Calculated properties

Task: estimate the DFT-PBEsol result for Ru (space group Fm-3m).
Answer: elastic constant C44 276.1 GPa, Poisson's ratio (Hill average) 0.243, longitudinal speed of sound in a polycrystal 7.027 km/s, transverse speed of sound in a polycrystal 4.093 km/s and elastic Debye temperature 569.7 K
Experiment gives Ru (hcp, P63/mmc) a Poisson's ratio of 0.25, a longitudinal speed of sound of 6530 m/s (293 K) and a transverse speed of sound of 3740 m/s, or 3.74 km/s. Experiment gives Ru (hexagonal, P63/mmc) a Debye temperature of 600 K (approximate).

Task: estimate the PET-OMAD-S (machine-learned potential) result for GaAlAsSb (space group P3m1) (-0.8% uniaxial strain along [0001]).
Answer: energy relative to the unstrained cell 0.536 meV/atom and uniaxial stress, positive in tension -0.843 GPa

Q: What does PET-OMat-S (machine-learned potential) give for InGaO3 (space group R-3) (-1.6% strain applied along the [1-100] axis)?
A: The volume is 11.6 Å³/atom.
Measurements on unstrained InGaO3 (P63/mmc) find a volume of 11.42 Å³/atom (diffraction).

Q: What does PET-MAD-S 1.6 (machine-learned potential) give for CrN (space group P-6m2) (remark: without LO-TO splitting)?
A: The top optical phonon is 547 cm-1.
In experiments on CrN (Fm-3m), the highest zone-centre phonon is 403 cm⁻¹ (film, 300 K, far-infrared ellipsometry).

Q: What does DFT-PBE give for HfTaO4 (space group P-4m2)?
A: The density is 10.69 g/cm³, the mean distance to the nearest neighbour is 2.062 Å, the lattice constant a is 3.585 Å, the lattice constant c is 5.117 Å and the mean distance from the Ta site to its 4 nearest neighbours is 2.051 Å.

Q: What does PW91 give for tetragonal PbTiO3 (space group P4mm) (remark: doubtful: it relaxed to a cell whose proportions differ from the given one's by over 8%)?
A: The volume is 13.9 Å³/atom.
In experiments on it, the volume is 12.68 Å³/atom (298 K, diffraction).

Q: What does DFT-PBEsol give for SiSn (space group P-3m1)?
A: The mean Fermi velocity is 4.811 10⁵ m/s.

Q: What does DFT-PBE give for TiSiO4 (space group P2) ((001)-plane biaxial strain: +2.4%)?
A: The lattice constant a is 6.069 Å, the lattice constant b is 5.540 Å, the lattice constant c is 9.213 Å, the density is 2.251 g/cm³, the mean distance to the nearest neighbour is 1.687 Å and the shortest distance from Ti to its first shell of neighbours is 1.815 Å.

Q: What does PET-OMAD-S (machine-learned potential) give for chalcopyrite CuBS2 ((001)-plane biaxial strain: -2.4%)?
A: The energy relative to the unstrained cell is 10.03 meV/atom and the mean in-plane stress, positive in tension is -5.083 GPa.

Task: estimate the HSE06@PBE result for YAlO3 (space group R-3c) (-0.5% biaxial strain in the (0001) plane).
Answer: calculated band gap 7.07 eV

Q: What does DFT-PBEsol give for Cd4NiSe5 (space group R3m) (at 2 GPa)?
A: The lattice constant a is 4.133 Å, the lattice constant c is 50.91 Å, the density is 5.973 g/cm³, the mean distance to the nearest neighbour is 2.512 Å and the mean distance from the Ni site to its 4 nearest neighbours is 2.380 Å.

Task: estimate the DFT-PBEsol result for Mg4MnN4 (space group P-43m).
Answer: volume 12.2 Å³/atom